- TaMoO4 (space group P2_1/c, No. 14): PBE volume per atom 11 A^3/atom
- OsRuAs4 (space group P2/m, No. 10), +0.75% uniaxial deformation along [001]: PET-MAD-S 1.6 (machine-learned potential) volume per atom 17 A^3/atom
- Fe4Co (space group Fmmm, No. 69), -1% uniaxial deformation along [010]: PBE volume per atom 11 A^3/atom
- PdNi3Si4 (space group Pm, No. 6), +1.2% uniaxial deformation along [001]: SevenNet-l3i5 (machine-learned potential) volume per atom 13 A^3/atom
- L12 AgPt3 (space group Pm-3m): PBE volume per atom 16 A^3/atom; vs experiment: volume 14.83 Å³/atom (diffraction)
- ordered Mg0.5Zn0.5O (space group P-4m2, No. 115): rigid-ion Morse (force field) volume per atom 12 A^3/atom
- Ga2NP (space group R3m), at 6 GPa: PET-MAD-S 1.6 (machine-learned potential) volume per atom 15 A^3/atom
- MnCoAs4 (space group P2/m, No. 10), (001) biaxial strain, ε = -2%: SevenNet-0 (machine-learned potential) volume per atom 15 A^3/atom
- Cu2ZnPbS4 (space group I-42m): r²SCAN volume per atom 21 A^3/atom
- TaC (space group P63/mmc), started as NiAs type: r2SCAN+rVV10 volume per atom 12 A^3/atom; vs experiment: TaC (Fm-3m): volume 11.04 Å³/atom (diffraction)
- ScVMo2 (space group P2/m), -1.5% biaxial strain in the (010) plane: PBEsol volume per atom 15 A^3/atom
- ordered Mg0.5Zn0.5Al2O4 (space group F-43m, No. 216), (111) biaxial strain, ε = +0.75%: PBEsol volume per atom 10 A^3/atom
- h-ScN (space group P63/mmc), -1% uniaxial strain along [0001]: PET-MAD-S 1.6 (machine-learned potential) volume per atom 13 A^3/atom; vs experiment: unstrained ScN (Fm-3m): volume 10.94 Å³/atom (diffraction)
- CoNi2TeO6 (space group R3, No. 146): SevenNet-l3i5 (machine-learned potential) volume per atom 11 A^3/atom
- Pt2Pd3Ge2Sn3 (space group P3m1, No. 156), at p = 4 GPa: MACE-MPA-0 (machine-learned potential) volume per atom 20 A^3/atom
- BaGa2ZrO6 (space group R32, No. 155): PBEsol volume per atom 12 A^3/atom
- Ge (space group Ia-3): GFN1-xTB (tight binding) volume per atom 23 A^3/atom; vs experiment: Ge (Fd-3m): volume 22.64 Å³/atom (298 K, diffraction)
- Cs2KCrO3 (space group P2_13, No. 198): PBE+U volume per atom 26 A^3/atom
- ordered Hf0.25Zr0.75N (space group Cmmm, No. 65): PBE volume per atom 12 A^3/atom
- beta-quartz silicon dioxide: PBEsol volume per atom 14 A^3/atom; vs experiment: volume 13.23 Å³/atom (diffraction)
- B2 NiMn (space group Pm-3m), at 16 GPa: PET-OMat-S (machine-learned potential) volume per atom 10 A^3/atom; vs experiment: NiMn (Pm-3m) at ambient pressure: volume 13.23 Å³/atom (diffraction)
- ordered Sn0.5Ge0.5Se0.5Te0.5 (space group R3m, No. 160): rev-vdW-DF2 volume per atom 28 A^3/atom
- ordered Sn0.125Si0.875 (space group P2_1/m, No. 11): GFN1-xTB (tight binding) volume per atom 23 A^3/atom
- Ge5Si3 (space group P3m1), +0.5% biaxial strain in the (0001) plane: GFN1-xTB (tight binding) volume per atom 24 A^3/atom
- Ta2TiC3 (space group Immm): PBEsol volume per atom 11 A^3/atom
- CoAgCu2 (space group P4/mmm, No. 123): PET-OMat-S (machine-learned potential) volume per atom 13 A^3/atom
- AgInBr2 (space group P-3m1), +1.5% biaxial strain in the (0001) plane: PBE volume per atom 31 A^3/atom
- TiHfCN (space group P4/mmm, No. 123), -0.8% uniaxial deformation along [001]: PBE volume per atom 11 A^3/atom
- AgCuNiSn (space group R3m, No. 160): PET-OMat-S (machine-learned potential) volume per atom 16 A^3/atom
- t-hafnium dioxide, (001) biaxial strain, ε = +1.5%: PBE volume per atom 12 A^3/atom; vs experiment: unstrained HfO2 (P21/c): volume 11.53 Å³/atom (diffraction)
- SiGeC2 (space group P-6m2), -2.25% biaxial strain in the (10-10) plane: GFN1-xTB (tight binding) volume per atom 18 A^3/atom
- Ba3SiS (space group P3m1, No. 156), at p = 2 GPa: PBE+SOC volume per atom 35 A^3/atom